DFT results

formula, symmetry, system, theory, remark, result, measured
Li9Bi2Sb, Immm, "(001) surface, 7.0 Å film", r2SCAN meta-GGA, -, ionization potential (IP) 4.23 eV, -
hafnium diboride, -, "thin film exposing the (11-20) face, about 8 Å thick, with Sc for the outermost Hf", rev-vdW-DF2, -, "near-Fermi-level density of states (DOS, window half-width ≈ 0.2 eV) 0.386 states/eV per atom", -
KAgO2, Cmcm, "Sr substituting for K, 12.5% Sr", RPBE, "doubtful: the moment doesn't fit the electron count, so bands are partly filled on this k-mesh", M_tot per cell 0.687 μB; largest on-site spin moment 0.127 μB, -
cubic Cs2PbGeBr6, Fm-3m, -, PET-OMat-S (machine-learned potential), -, E_f -1.34 eV/atom, -
tetragonal HgBa2CuO4, P4/mmm, "Hg(i)^{0}, 32-atom cell", DFT (PBEsol), -, "near-Fermi-level density of states (DOS, window half-width ≈ 0.4 eV) 0.110 states/eV per atom", -
chalcopyrite silver selenogallate (110), -, 4.2 Å film, r2SCAN meta-GGA, doubtful: it includes the strain energy of another functional's geometry, E_surf 0.29 J/m^2, -
KH2OBr3, Pc, "neutral Br vacancy (site 3 of 3), 28-atom cell", HSE06@PBE, doubtful, calculated widest band gap in the vicinity of the Fermi level 2.026 eV, -
monoclinic FeCoB2, P21/m, -, PET-OMat-S (machine-learned potential), without LO-TO splitting, top zone-centre optical mode 727 cm-1, -
trigonal elemental selenium, P3121, "Li(i)^{0}, under -1% of biaxial strain in the (0001) plane, 27-atom cell, from the pure elements", r2SCAN meta-GGA, doubtful: it includes the strain energy of another functional's geometry, E_form -0.49 eV, -
rhombohedral AsSbSe2Te, R3m, -, PBE+D3(BJ), doubtful, calculated band gap 0.28 eV, -
rhombohedral MgZn5O6, R3, "Al(Zn) (site 1 of 3), 1 in 20", DFT-LDA, -, "lattice parameter a 5.548 Å; cell length c 15.46 Å; ⟨dNN⟩ (dopant site, 4-fold coordination) 1.788 Å; volumetric strain based on volume per atom 0.055 %", -
rhombohedral Sn2CGe, R3m, -, DFT (PBEsol), -, volume 21.8 Å³ per atom, -
monoclinic MgCd4ZnSe6, Pm, "Cl(Se) (site 2 of 6), 1 in 12", PBEsol+D3(BJ), doubtful: it includes the strain energy of another functional's geometry, energy of substitution 0.47 eV, -
K2NaInP2, C2/c, "Mg substituting for In, 1 in 4", PBEsol+D3, "doubtful: the moment doesn't fit the electron count, so bands are partly filled on this k-mesh", M_tot per cell 0.668 μB; largest on-site spin moment 0.127 μB, -
hexagonal barium monosulfide (11-20), P63/mmc, 10.9 Å film, WC, doubtful: it includes the strain energy of another functional's geometry, E_surf 0.69 J/m^2, -
wurtzite ZnO, P63mc, "(10-10) surface, 8.4 Å film", PBE+D3, -, ionization potential (IP) 5.92 eV, ionisation energy 7.82 eV ((10-10) face)
tetragonal Bi2Ta3NbGe4Sb2, I4mm, -, DFT (PBEsol), -, E_f -0.19 eV/atom, -
monoclinic ordered Sn0.5Ge0.5Se, P21/m, "2D sheet, 3 layers", DFT-LDA, doubtful, E_vac − E_CBM 3.86 eV, -
trigonal Sc2Ge2Se3S2, P-3m1, -, rVV10, -, calculated band gap 0.87 eV, -
Bi3SbSe3Te3, -, "V(Te)^{0} (next to 3 Bi) in a sheet, 20-atom cell", DFT (PBE), doubtful, ionization potential (IP) 4.82 eV, -
zinc-blende AlAs, F-43m, "(110) surface, 6.1 Å film", DFT (PBEsol), doubtful: it includes the strain energy of another functional's geometry, E_surf 0.85 J/m^2, -
orthorhombic InGa2As3 (100), Imm2, 8.1 Å film, DFT-LDA, -, ionization potential (IP) 5.12 eV, -
InGaSe2, P3m1, "sheet, 1 layer", PET-OMat-S+D3(BJ) (machine-learned potential), -, energy of cleavage 0.30 J/m^2, -
orthorhombic InGa2PSb2, Imm2, -, PET-OMat-S (machine-learned potential), -, volume 28.8 Å³ per atom, -